Calculated properties

With r2SCAN, we obtain for Sc3Si (Pm-3m, #221) a N(E) within ~0.4 eV of EF of 1.406 states/eV per atom. With r2SCAN, we obtain for Ba4NiAgO8 (Cmmm, #65) (+2% axial strain in the [100] direction) a volume of 15.5 Å^3/atom. With r2SCAN, we obtain for GaB2P3 (Imm2, #44) a hole effective mass mh* harmonically averaged over directions of 0.272 m_e. With rev-vdW-DF2, we obtain for ZnCd2Sn3O6 (P4mm, #99) a volume of 17.2 Å^3/atom. Calculations on orthorhombic iodine (Cmce, #64) with evGW0@PBEsol yield a calculated VBM–CBM gap of 1.61 eV. Experimentally, I (Cmce) has a band gap of 1.3 eV. With r2SCAN, we obtain for ordered Fe3Sn0.5Si0.5 (P4/mmm, #123) (ferromagnetic (100) planes stacked antiferromagnetically) a N(E) within ~0.2 eV of EF of 0.673 states/eV per atom, an electron spin polarization in an energy window around EF of 3.48 % and a maximum local spin moment of 2.918 Bohr magnetons. With PET-OMat-S (machine-learned potential), we obtain for V8Ir (I4/mmm, #139) a C44 of 50.23 GPa, a ν_VRH of 0.362, a longitudinal sound speed in the polycrystalline material of 5.798 km s⁻¹, a transverse sound velocity vt of the polycrystalline aggregate of 2.695 km s⁻¹ and a Debye temperature derived from elastic moduli of 379.8 K. With RPA@r2SCAN, we obtain for V5Mo3 (P4/mmm) an enthalpy of formation of -0.07 eV per atom. Calculations on TaNi2 (Fd-3m, #227) with PBEsol yield a calculated VBM–CBM gap of 0.00 eV. With HSE06, we obtain for CoI3 (C2/m, #12) (+0.8% axial strain in the [010] direction) a calculated smallest valence-to-conduction band gap at the same k-point of 1.719 eV. With SOGGA11-X, we obtain for CsIF2 (P6_3/mmc, #194) a calculated VBM–CBM gap of 5.77 eV. Calculations on TiSnPtTe6 (Cm, #8) with sX-LDA yield a calculated smallest valence-to-conduction band gap at the same k-point of 0.507 eV. With PBEsol, we obtain for MgRhCo2C (P4/mmm, #123) ((001) in-plane biaxial strain of +2.25%) an elastic strain energy of 15.61 meV per atom and an avg. in-plane stress (+ = tension) of 9.506 GPa. With rVV10, we obtain for C32H30O8S2 (P-1, #2) (at p = 1.5 GPa) a lowest optical phonon frequency at Γ (imaginary shown as negative) of 42.53 1/cm. Calculations on Hf3Fe (Pnma, #62) with LDA (VWN) yield a N(E) within ~0.4 eV of EF of 1.070 states/eV per atom. With HSE06, we obtain for V5Cu (P4/mmm, #123) a calculated VBM–CBM gap of 0.00 eV. Calculations on Li2MnSiSe4 (I-4) with PBEsol+U yield a maximum local spin moment of 4.517 Bohr magnetons. With PET-OMat-S (machine-learned potential), we obtain for Sc2FeVO6 (R3, #146) a volume of 11.2 Å^3/atom. Calculations on RbCaSbBr6 (P-31c, #163) with PBEsol yield a volume of 38.4 Å^3/atom. Calculations on Pb2Hg4SSe5 (P3m1, #156) with SOGGA11 yield a volume of 35.2 Å^3/atom. With MS-B86bl, we obtain for NbAg (P4/nmm) a volume of 17.7 Å^3/atom. Calculations on Sc6Zr3SO2 (C2/m, #12) ([001], [010] shear strain component = +4.5%) with PET-OMAD-S (machine-learned potential) yield an elastic strain energy of 4.351 meV per atom and a shear stress of 1.759 GPa. With SevenNet-0 (machine-learned potential), we obtain for AlGaIn6N6P2 (Cm) a lowest optical phonon frequency at Γ (imaginary shown as negative) of 46.03 1/cm. Calculations on Ru3NiSi4 (R3, #146) (keeping the Fe3NiSi4 lattice) with r2SCAN yield a calculated VBM–CBM gap of 0.00 eV.